Calculated properties

HSE06 predicts that CaCd3O4 (space group I4/mmm) has a computed band gap of 1.49 eV.

HSE06 predicts that ordered In₀.₅Al₀.₅N (space group #33) has a computed band gap of 2.82 eV. In experiments on In0.5Al0.5N (alloy, wurtzite, P63mc), the optical gap is 2.56 eV (film, sputtered on sapphire, degenerate n-type 10^20-10^21 cm-3, Burstein-Moss shifted).

DD-RSH-CAM with spin-orbit coupling predicts that tetragonal LaVO₄ has a computed band gap of 6.21 eV. Experiment gives LaVO4 (monoclinic monazite, P21/c) a band gap of 3.5 eV (powder).

r2SCAN+rVV10 predicts that CuAlSiSe4 (space group I-4) has a computed band gap of 2.33 eV.

r2SCAN+rVV10 predicts that Bi₃SbS₆ (space group #11) has a computed band gap of 1.47 eV.

HSE06 predicts that CuCdVO₄ (space group #63) has a computed band gap of 2.31 eV.

HSE06 gives arsenopyrite-type RuSbTe a computed band gap of 1.49 eV. In experiments on it, the band gap is 0.5 eV.

HSE06 gives beta-Ag₃VO₄ a computed band gap of 2.09 eV.